{"compound": "La2STeH2", "space_group": "P-3m1", "method": "LDA", "V/N [A^3/atom]": 19}
{"compound": "InCdVBr6", "space_group": "P312", "method": "SevenNet-l3i5 (machine-learned potential)", "V/N [A^3/atom]": 33}
{"compound": "Al3CuAg2", "space_group": "P3m1, trigonal", "method": "rMS-RPBEl", "V/N [A^3/atom]": 16}
{"compound": "Au2InSn", "space_group": "R3m", "method": "TM", "V/N [A^3/atom]": 22}
{"compound": "Al2SrTe2Se2", "space_group": "Pnc2, orthorhombic", "method": "PBEsol", "V/N [A^3/atom]": 29}
{"compound": "Y2Pt2Sn", "space_group": "Immm", "method": "MACE-MPA-0 (machine-learned potential)", "V/N [A^3/atom]": 22}
{"compound": "ordered In0.8Ga0.2P0.6Sb0.4", "space_group": "R3m, rhombohedral", "system": "-0.8% biaxial strain parallel to (11-20)", "method": "PBEsol", "V/N [A^3/atom]": 28}
{"compound": "ordered Zr0.5Ti1.5FeAl3", "space_group": "R3m, rhombohedral", "method": "EAM (force field)", "remark": "doubtful: it relaxed to a cell whose proportions differ from the given one's by over 8%", "V/N [A^3/atom]": 16}
{"compound": "zinc hexafluorotitanate (ZnTiF6)", "space_group": "R-3, rhombohedral", "method": "HSE06", "V/N [A^3/atom]": 14}
{"compound": "AgCuAl2", "space_group": "Cmme", "method": "LDA", "V/N [A^3/atom]": 14}
{"compound": "Mg3Zn2Te5", "space_group": "I-4m2", "system": "+0.75% uniaxial strain along [001]", "method": "LDA", "V/N [A^3/atom]": 31}
{"compound": "NiAuO2", "space_group": "R-3m, rhombohedral", "method": "r2SCAN", "V/N [A^3/atom]": 11}
{"compound": "ordered Mg0.25Cd0.5Hg0.25Te", "space_group": "P-42m, tetragonal", "system": "at 4 GPa", "method": "HSE06", "V/N [A^3/atom]": 32}
{"compound": "diniobium carbide (Nb2C)", "space_group": "P-3m1, trigonal", "method": "LAK", "V/N [A^3/atom]": 15}
{"compound": "Mn2RuC6N6", "space_group": "P-31m", "method": "PBEsol", "remark": "not the ground state", "V/N [A^3/atom]": 14}
{"compound": "WMoRuNi", "space_group": "P-1", "method": "BEEF-vdW", "V/N [A^3/atom]": 14}
{"compound": "molybdenum (Mo)", "system": "-0.8% biaxial strain parallel to (110)", "method": "PBEsol", "V/N [A^3/atom]": 15, "measured": "unstrained Mo (Im-3m): volume = 15.59 Å³/atom (diffraction)"}
{"compound": "NiCuCa2Ge2", "space_group": "P-4m2, tetragonal", "method": "r²SCAN+rVV10", "V/N [A^3/atom]": 19}
{"compound": "AuIn3Sb4", "space_group": "I-42m, tetragonal", "method": "MACE-MPA-0 (machine-learned potential)", "V/N [A^3/atom]": 35}
{"compound": "Rb4HCl3", "space_group": "Cmmm", "system": "at 2 GPa", "method": "LDA", "V/N [A^3/atom]": 29}
{"compound": "La4Te3SeCl4", "space_group": "Fmm2, orthorhombic", "method": "r²SCAN+D3(BJ)", "V/N [A^3/atom]": 36}
{"compound": "Ga8As5Sb3", "space_group": "R3m", "method": "r2SCAN", "V/N [A^3/atom]": 25}
{"compound": "CuTi4C2Sb", "space_group": "P-6m2, hexagonal", "method": "PET-OMat-S (machine-learned potential)", "V/N [A^3/atom]": 14}
{"compound": "ordered In0.5Ga0.5P0.25Sb0.75", "space_group": "Cm, monoclinic", "system": "at 3 GPa", "method": "r2SCAN", "V/N [A^3/atom]": 28}
{"compound": "ordered Mg0.5Zn0.5O", "space_group": "P4/mmm, tetragonal", "system": "at 5 GPa", "method": "PBEsol+D3", "V/N [A^3/atom]": 9}
{"compound": "PoAlGaS4", "space_group": "I-4, tetragonal", "method": "r2SCAN", "V/N [A^3/atom]": 25}
{"compound": "Na2GeN2", "space_group": "I4/mmm, tetragonal", "method": "CHGNet 0.3.0 (machine-learned potential)", "V/N [A^3/atom]": 16}
{"compound": "Sc2Ba3S6", "space_group": "I4/mmm, tetragonal", "method": "vdW-DF2", "V/N [A^3/atom]": 30}
{"compound": "ordered In0.8Al0.2N", "space_group": "R3m, rhombohedral", "system": "uniaxial [1-100] strain of -1.5%", "method": "HSE06", "V/N [A^3/atom]": 14}
{"compound": "Hg2Cd4S4TeSe", "space_group": "P1, triclinic", "method": "LDA", "V/N [A^3/atom]": 26}
{"compound": "LuSi2TaO8", "space_group": "I-4, tetragonal", "method": "PET-OMAD-S (machine-learned potential)", "V/N [A^3/atom]": 10}
{"compound": "Ru2CO", "space_group": "I41/amd, tetragonal", "method": "HISS", "remark": "doubtful: it relaxed to a cell whose proportions differ from the given one's by over 8%", "V/N [A^3/atom]": 10}